Calculated properties

formula; space group; case; theory; remark; result; expt.
Al2PAs; R3m; -; PET-OMAD-S (machine-learned potential); -; elastic tensor component C44 34.28 GPa; -
BaHfO6Ti2; P4/mmm; 8 GPa; PBEsol; -; volume 11.2 A^3/atom; -
Fe2Na4O5Rb2; P4_2/mnm; -; PBE+U; -; volume 17.5 A^3/atom; -
NiAgIn; P3m1; +2% uniaxial strain along [1-100]; rSCAN; -; electronic DOS in a window of about ±0.2 eV centered on the Fermi energy 0.445 states/eV per atom; -
Mo2S5Te3W2; Cm; (010) in-plane biaxial strain of -0.75%; PBE+D3(BJ); -; calculated minimum vertical band gap 1.260 eV; -
Cu3Sn; P6_3/mmc; +3% uniaxial strain parallel to [1-100]; LDA; -; frequency of the lowest Γ-point optical mode (negative values denote imaginary frequencies) 83.83 cm⁻¹; -
AlB2-type B2Hf; P6/mmm; (0001) in-plane biaxial strain of +2.4%; LDA; -; volume 9.8 A^3/atom; unstrained B2Hf (P6/mmm): volume 9.90 Å³/atom (diffraction)
Hf4N5Zr; R-3m; -; PBEsol; -; electronic DOS in a window of about ±0.2 eV centered on the Fermi energy 0.302 states/eV per atom; -
MAX-phase CGeNb2; -; -; SevenNet-0 (machine-learned potential); -; volume 14.6 A^3/atom; -
HfO4Ti; P-42_1m; -; GLLB-SC; -; calculated minimum vertical band gap 4.467 eV; -
Ag3Bi2In3; Pm; 3 GPa; r2SCAN; -; calculated energy gap 0.00 eV; -
MnAgP; P-62m; -; r2SCAN; not the ground state; magnetic moment per atom 1.60 Bohr magnetons per atom; -
Li2ScTa; Pmm2; -; vdW-DF2; -; Fermi-surface average of v_F 2.841 10⁵ m/s; -
CuSe; P4_2/mmc; -; MACE-MPA-0 (machine-learned potential); -; volume 21.2 A^3/atom; CuSe (P63/mmc): volume 19.31 Å³/atom (diffraction)
NiAs-type MoN; -; -0.5% uniaxial strain parallel to [0001]; PBEsol; -; volume 9.9 A^3/atom; unstrained MoN (P63mc): volume 10.01 Å³/atom (diffraction)
GeO8Si2Sn; P3; (0001) in-plane biaxial strain of +2.4%; r2SCAN; -; volume 18.5 A^3/atom; -
wurtzite InAs; P63mc; -; r2SCAN; -; volume 28.5 A^3/atom; InAs (F-43m): volume 27.79 Å³/atom (diffraction)
Ag3Cu3GeSn; Pmm2; -; PBE; -; volume 16.4 A^3/atom; -
CsIrLaO4; I4mm; -; BLYP; doubtful: it includes the strain energy of another functional's geometry; E_f -1.73 eV/atom; -
Ag; -; +3.6% uniaxial strain parallel to [110]; EAM (force field); -; "strain energy 4.815 meV per atom; uniaxial tensile stress (negative in compression) 2.320 GPa"; -
GeO8Si3; Cmmm; (010) in-plane biaxial strain of +3%; PBE; -; volume 8.9 A^3/atom; -
AsCrLuS; P4/nmm; -; PBEsol; -; "ρ_calc 7.303 g/cm³; mean nearest-neighbour (NN) spacing 2.526 angstrom; unit-cell parameter a 4.411 angstrom; unit-cell edge length c 7.805 angstrom; average nearest-neighbor distance at the 4-coordinate Lu site 2.605 angstrom"; -
IrNiGe2; Pmn21; -; PET-OMat-S (machine-learned potential); -; "G_Hill 62.63 GPa; Hill-averaged Young's modulus 164.2 GPa"; -
HfMoS4; -; two-dimensional structure; SevenNet-l3i5 (machine-learned potential); -; E_f -1.08 eV/atom; -
GeC3Si6; Cm; +2% biaxial strain in the (001) plane; PET-OMat-S (machine-learned potential); -; volume 14.8 A^3/atom; -
La2NiLiSb4; P-4m2; +2% biaxial strain in the (100) plane, other dimensions held; PBE; -; "electronic DOS in a window of about ±0.2 eV centered on the Fermi energy 0.446 states/eV per atom; strain energy 8.485 meV per atom; avg. in-plane stress (+ = tension) 2.567 GPa"; -
cubic PbHfO3; Pm-3m; started as Pm-3m; WC; -; calculated energy gap 2.38 eV; PbHfO3 (perovskite, Pbam): band gap 3.4 eV (optical measurement)
MoO9Te2; P4/mmm; -; PET-MAD-S 1.6 (machine-learned potential); -; "G_Hill 128.9 GPa; Hill-averaged Young's modulus 315.0 GPa; elastic tensor component C11 555.0 GPa; elastic tensor component C12 4.93 GPa; elastic tensor component C13 7.60 GPa; elastic tensor component C33 550.8 GPa"; -
LiBr; P63/mmc; -1% biaxial strain in the (10-10) plane; PBE0; -; calculated energy gap 6.80 eV; unstrained LiBr (rock salt, Fm-3m): band gap 7.6 eV (mostly low-temperature values)
CaF2; Fm-3m; -; WC+SOC; -; calculated energy gap 7.34 eV; band gap 12.0 eV
HgMgTe2; R3m; -; PBE0@PBE; -; calculated minimum vertical band gap 1.558 eV; -
NbSeTe; P6_3mc; -; r2SCAN; doubtful: it includes the strain energy of another functional's geometry; E_f -0.73 eV/atom; -